Computed values

formula, symmetry, system, experiment, method, remark, calculated minimum direct band gap [eV]
KLuS2, R-3m, -, -, HSE06@PBE, -, 4.319
Pb2OFCl, Cmme, "(110) surface, 5.3 Å film", -, hybrid DFT (HSE06), -, 4.059
monoclinic HfS₂Se₂Zr, #12, "ultrathin sheet, 1 ML", -, HSE06@PBE, -, 1.444
MoAsF, R3m, -, -, HSE03, -, 1.952
monoclinic HfPtSSe₃, #6, "ultrathin sheet, 2L", -, hybrid DFT (HSE06), -, 1.294
monoclinic Hf₂S₂Se₄Zr, #8, "ultrathin sheet, 1 ML", -, HSE06@PBE, -, 1.621
2H-silicon carbide(101̄0) surface, -, H-terminated 10.7 Å slab, "bulk SiC (3C, F-43m): smallest direct gap 6.0 eV (298 K)", DFT-PBEsol, -, 2.912
Cd2In2O5, P-3m1, "sheet, 2 layers", -, HSE06@PBE, -, 1.839
HfZrS4, I-4m2, "(100) surface, 10.1 Å film", -, SCAN, -, 1.751
orthorhombic CdNaSb(0 1 0) surface, #62, 11.8 Å thick film, -, DFT (LDA), -, 0.265
TlBiTe2, R-3m, "(11-20) surface, 9.0 Å film", -, HSE06@PBE, -, 1.324
brucite-type H₂O₂Zn, -, "ultrathin sheet, 2L", -, HSE06@PBE, -, 4.271
monoclinic InN₄Sc₃(0 1 0) surface, #11, 6.5 Å thick film, -, SCAN, -, 1.114
orthorhombic ClO₂PbSb(1 0 0) surface, #63, 8.5 Å thick film, -, hybrid DFT (HSE06), -, 2.127
monoclinic Sc₄SeTe₅, #8, "ultrathin sheet, 2L", -, rev-vdW-DF2, -, 0.414
monoclinic Ge₃Si₂Sn(0 1 0) surface, #8, H-terminated 6.1 Å slab, -, hybrid DFT (HSE06), -, 2.132
tetragonal silicon disulfide, #122, -, -, PBE0@PBE, -, 4.558
Janus SSeSn, -, "ultrathin sheet, 4L", -, PBEsol+D3, -, 0.980
PbSbO2Br, I4mm, "(100) surface, 3.9 Å film", "bulk PbSbO2Br (alloy, I4/mmm): band gap 2.67 eV (UV/Vis diffuse reflectance)", RPBE, -, 2.451
trigonal InN₃Sc₂, #164, -, -, hybrid DFT (HSE06), -, 3.352
trigonal CdMgTe₂(112̄0) surface, #156, 6.9 Å thick film, -, DFT (r2SCAN), -, 2.626
tetragonal TiS₂ (titanium disulfide), #122, "(1 1 0) facet, 9.6 Å thick film", -, DFT-PBEsol, "doubtful: the cells may differ in a second way, such as a distortion that only some of them made, so their differences needn't come from the stated change", 1.187
trigonal Al₃InN₄(112̄0) surface, #156, 6.4 Å thick film, -, DFT-PBEsol, -, 1.516
InN₃ScY, -, "film with its surfaces parallel to the (010) planes, around 7 Å in thickness, indices relative to the ordered structure's axes, outermost Y exchanged for Ga", -, SCAN, -, 0.714
tetragonal YOI (yttrium oxyiodide), #129, "ultrathin sheet, 2L", -, PBE0@PBE, -, 5.618
monoclinic HfZrO₄ (HZO), #4, "(1 0 0) facet, 5.1 Å thick film", -, DFT (r2SCAN), -, 4.057
orthorhombic Al₃As₃Ga₂P₂(1 0 0) surface, #44, 7.9 Å thick film, -, HSEsol, -, 2.215
monoclinic MoS₃Se₃W₂, #8, "ultrathin sheet, 2L", -, rev-vdW-DF2, -, 1.476
wurtzite AlAs, P63mc, "(10-10) surface, 10.4 Å film", bulk AlAs (F-43m): smallest direct gap 3.13 eV (Γ point), DFT-PBEsol, -, 1.594
CdHgZnTe3, Imm2, "(010) surface, 11.4 Å film", -, HSE06@PBE, -, 1.557
orthorhombic AlAs₃Ga₂(1 0 0) surface, #44, 10.0 Å thick film, -, DFT (LDA), -, 1.207
Al₂CTe, -, "film with its surfaces parallel to the (112̄0) planes, around 7 Å in thickness, indices relative to the ordered structure's axes, outermost Te exchanged for S", -, hybrid DFT (HSE06), -, 1.840